Calculated properties

* ordered Hf0.5Zr0.5S2 (Pc): GGA-PBE ⟨d_NN⟩ (Zr site, 7-fold coordination) 2.625 Å
* PtAgCuAl (Pmmm), uniaxial strain ε = +3.6% along [001]: GGA-PBEsol density of states within about 0.2 eV of the Fermi energy 0.371 states/eV per atom
* CuAu-ordered Ga0.5Al0.5N (P-4m2): rSCAN V/N 11.0 A^3/atom
* TiO (P63/mmc): GGA-PBE (remark: doubtful: it includes the strain energy of another functional's geometry) ΔE_f -2.58 eV atom⁻¹; vs experiment: TiO (α): formation enthalpy = -519 kJ/mol (298 K)
* Bi2S3, sheet, strained -1% along both in-plane axes: r²SCAN average nearest-neighbour interatomic distance 2.619 Å, vertical height h between the lowest and highest atoms 6.446 Å, distance from bismuth to the closest atom in its first coordination shell 2.595 Å, maximum first-shell bond length around bismuth 3.141 Å
* wurtzite MgTe, (10-10) biaxial strain, ε = -1.5%: PET-MAD-S 1.6 (machine-learned potential) strain energy 2.493 meV per atom, avg. in-plane stress (+ = tension) -0.793 GPa
* 19H-SiC: SevenNet-l3i5+D3(BJ) (machine-learned potential) V/N 10.3 A^3/atom; vs experiment: volume = 10.34 Å³/atom (diffraction)
* KAg4In6 (P-6m2): PET-OMAD-S (machine-learned potential) bulk elastic modulus 52 GPa
* Ba2CoTaO6 (P4/mmm): revPBE density of states within about 0.2 eV of the Fermi energy 0.277 states/eV per atom, near-E_F spin polarization -58.04 %, largest on-site spin moment 2.421 μB
* MoReSn2S8 (P3m1), uniaxial strain ε = -1.2% along [11-20]: PBE+D3(BJ) length of lattice vector a 3.397 Å, c-axis lattice parameter 23.60 Å, theoretical density 5.515 g/cm³, average nearest-neighbour interatomic distance 2.490 Å, distance from rhenium to the closest atom in its first coordination shell 2.411 Å, maximum first-shell bond length around rhenium 2.419 Å
* ordered Ba0.5Ca0.5TiO3 (P4/mmm), (001) biaxial strain, ε = -0.75%: PET-MAD-S 1.6+D3(BJ) (machine-learned potential) strain energy 1.684 meV per atom, avg. in-plane stress (+ = tension) -3.047 GPa
* TiTaSi2 (Pm): GGA-PBE (remark: without LO-TO splitting) top zone-centre optical mode 393 cm^-1
* ordered Zr0.25Ti0.75O2 (Immm): GGA-PBE conduction-band effective mass 0.98 m0
* WSSe (P-3m1), uniaxial strain ε = -1.5% along [11-20]: GFN1-xTB (tight binding) lowest optical phonon frequency at Γ (imaginary shown as negative) 23.23 cm^-1
* ordered Ga0.25Al0.75Sb (P-4m2), at 4 GPa: HSE06@PBE calculated direct band gap 1.568 eV
* SbBiSe2Te, sheet: WC (remark: doubtful) E_vac − E_CBM 4.36 eV
* SrEuCuO4 (I4mm): MACE-MPA-0 (machine-learned potential) elastic constant C44 62.40 GPa
* D022 VAl3 (I4/mmm): GGA-PBE mean magnitude of the group velocity on the Fermi surface 2.118 10⁵ m/s
* OsC2 (Pmmn), fixed OsB2 cell: WC density of states within about 0.4 eV of the Fermi energy 0.327 states/eV per atom
* NiO2 (I4/m): r2SCAN+rVV10 calculated direct band gap 0.846 eV
* InCr3O4Cl4, sheet, strained -1.5% along both in-plane axes: PET-OMat-S (machine-learned potential) strain energy 4.809 meV per atom, mean normal membrane stress (tension positive) -2.373 N/m
* GaTaCGe (P3m1), at 1.5 GPa: GGA-PBEsol length of lattice vector a 3.130 Å, theoretical density 8.925 g/cm³, average nearest-neighbour interatomic distance 2.158 Å
* Cu2S (Fm-3m): r²SCAN V/N 14.1 A^3/atom; vs experiment: Cu2S (P43212): volume = 15.02 Å³/atom (diffraction)
* ordered Hf0.5Ti0.5Si (P2_1/m): SCAN (remark: doubtful: it includes the strain energy of another functional's geometry) ΔE_f -0.77 eV atom⁻¹
* RbNa5S6 (Amm2): HSE06@PBE calculated band gap 1.85 eV
* SrFe2P4O14 (P-1), (001) biaxial strain, ε = -3%: GGA-PBEsol (remark: not the ground state) largest on-site spin moment 4.078 μB, strain energy 10.63 meV per atom, avg. in-plane stress (+ = tension) -4.307 GPa
* HgPbAsBi (R3m): GGA-PBE V/N 36.9 A^3/atom
* ordered In0.5Al0.5B2Sb3 (Cm): PET-OMAD-S (machine-learned potential) bulk elastic modulus 73 GPa
* Cu2HgSnSe4 (I-4): PBEsol+D3(BJ) bulk elastic modulus 64 GPa
* ordered Ta0.5Nb0.5Sb (Imm2): PET-MAD-S 1.6 (machine-learned potential) (remark: without LO-TO splitting) top zone-centre optical mode 239 cm^-1
* Ti3Pd3GeSi2 (P-62m): PET-OMat-S (machine-learned potential) VRH shear modulus G 60.57 GPa, Hill-averaged Young's modulus 160.8 GPa, elastic constant C11 225.9 GPa, elastic constant C12 111.8 GPa, elastic constant C13 130.7 GPa, elastic constant C33 196.1 GPa
* rock salt YSe (Fm-3m): TPSS V/N 23.9 A^3/atom; vs experiment: volume = 23.19 Å³/atom (diffraction)